Calculated properties

Ca2FeO4 (I4/mmm) / r2SCAN+U / volume: 12 Å³ per atom
Hf2Ti2Nb2Mo3 (I4/mmm) / GGA-PBE / volume: 18 Å³ per atom
YFeCo4 (P-6m2) / r²SCAN / largest atomic moment: 2.87 μB / magnetisation: 1.25 T / size of the spin polarisation at Fermi level: 53 % / lead of parallel spins over the best other order: 104 meV per magnetic atom
PbMnF4 (Fdd2) / PBE+U / density: 5.91 g/cm³
Ba2Eu2Bi2O (I4/mmm) / r2SCAN+rVV10 / formation energy: -1.8 eV per atom
NaBiMn2O6 (R-3) / a learned potential, on a structure that the potential relaxed and DFT didn't / volume by a learned potential, on a structure that it relaxed and DFT didn't: 12.69 Å³ per atom / formation energy by a learned potential, on a structure that it relaxed and DFT didn't: -1.707 eV per atom / energy above rivals by a learned potential, on a structure that it relaxed and DFT didn't: 45 meV per atom
K2NiF4-type Cs2CdCl4 / r²SCAN / volume: 34 Å³ per atom [observed: volume = 33.36 Å³/atom (diffraction)]
CsAg2Te2 (I4/mmm) / r2SCAN+rVV10 / bulk modulus: 28 GPa
Cs2MoF6 (P-3m1) / r2SCAN+U / volume: 19 Å³ per atom
Tl2CoPdCl6 (Fm-3m) / r2SCAN+U / largest atomic moment: 2.53 μB / magnetisation: 0.05 T
FeCrTiS4 (Imma) / r²SCAN / formation energy: -1.1 eV per atom
Be2GeSiN4 (Pm) / DD-r2SCANH with spin-orbit coupling / excess of the least direct gap over the band gap by DD-r2SCANH: 0.00 eV